DFT results

[DFT-PBEsol] ScAgZn₆ (Amm2, orthorhombic): heat of formation = -0.1 eV/atom
[rVV10] ScB2N3 (P63/m), on the lattice of AlB2N3: calculated bandgap = 1.6 eV
[DFT-r2SCAN] Bi2AlS4I (C2/m): median photon energy of the optical transitions = 4.293 eV
[SevenNet-l3i5 (machine-learned potential)] LaAgSeSO₈ (P3m1, trigonal): cell volume per atom = 16 Å³/atom
[r2SCAN+rVV10] Y₃BiO₆ (R3̄, rhombohedral) (remark: doubtful: it includes the strain energy of another functional's geometry): heat of formation = -3.3 eV/atom
[DFT-PBEsol] AgTeS₂ (Pmn2₁, orthorhombic): cell volume per atom = 23 Å³/atom
[BLYP] Ca₂Au₅Al₂ (P4/mmm, tetragonal): cell volume per atom = 22 Å³/atom
[DFT-PBEsol] Li₂CaAsP (I4mm, tetragonal): cell volume per atom = 18 Å³/atom
[SevenNet-0 (machine-learned potential)] La₂Lu₂Ge₂O (I4/mmm, tetragonal): elastic stiffness constant C44 = 15.25 GPa, polycrystalline Poisson's ratio ν (Hill average) = 0.361, aggregate compressional wave velocity V_P = 3.648 km/s, S-wave velocity of the polycrystalline material = 1.700 km/s, Debye temperature derived from elastic moduli = 198.5 K
[rVV10] C46H54Si2 (P-1): cell volume per atom = 9 Å³/atom [expt.: volume = 9.48 Å³/atom (123 K, diffraction)]
[BLYP] ordered Si₀.₅Ge₀.₅ (Pmma, orthorhombic): Debye temperature derived from elastic moduli = 438.0 K
[MACE-MPA-0 (machine-learned potential)] MnCoNi₂ (Pmmm, orthorhombic), +1.5% biaxial strain parallel to (001): cell volume per atom = 12 Å³/atom
[HSE06+D3(BJ)] C₄H₉PO₄S (Pc, monoclinic), ε_[001] = +3%, uniaxial (remark: doubtful): average electron effective mass = 1.92 m_0
[MACE-MPA-0 (machine-learned potential)] NbAg2 (P6/mmm): K_0 = 100 GPa
[vdW-DF-cx] LuAu2 (P6/mmm), +1.2% uniaxial strain along [0001]: N(E) within ~0.2 eV of E_F = 0.601 states/eV per atom, mean Fermi velocity ⟨v_F⟩ = 6.114 10⁵ m/s, E_strain = 1.062 meV per atom, uniaxial stress σ (positive in tension) = 1.537 GPa
[DFT-PBEsol] Ni₅Co₂Sn (I4/mmm, tetragonal), under an applied pressure of 10 GPa: magnetic moment per atom = 0.6 μ_B/atom
[WC] BaSCl (C2/m, monoclinic): average electron effective mass = 0.86 m_0
[PET-OMat-S (machine-learned potential)] HfNb₂In (P4/mmm, tetragonal): heat of formation = 0.0 eV/atom
[r2SCAN+rVV10] CAsF₅N₂OSe₂ (P2₁/c, monoclinic): cell volume per atom = 15 Å³/atom
[GFN1-xTB (tight binding)] CoSi2 (P6/mmm): cell volume per atom = 13 Å³/atom [expt.: CoSi2 (Fm-3m): volume = 12.87 Å³/atom (diffraction)]
[vdW-DF-cx] Ti₂CoVSi₂ (R3m, rhombohedral): N(E) within ~0.2 eV of E_F = 0.594 states/eV per atom, spin polarization near E_F = -4.04 %, largest on-site spin moment = 1.172 μ_B
[DFT-PBEsol] HfMn3Ga8 (P3m1), at 1.5 GPa: magnetic moment per atom = 0.8 μ_B/atom
[DFT-r2SCAN] Hf₃Pt (Pm3̄n, cubic): cell volume per atom = 19 Å³/atom
[LAK] Lu₂Al₃P₃S₃ (Pmm2, orthorhombic): calculated bandgap = 2.2 eV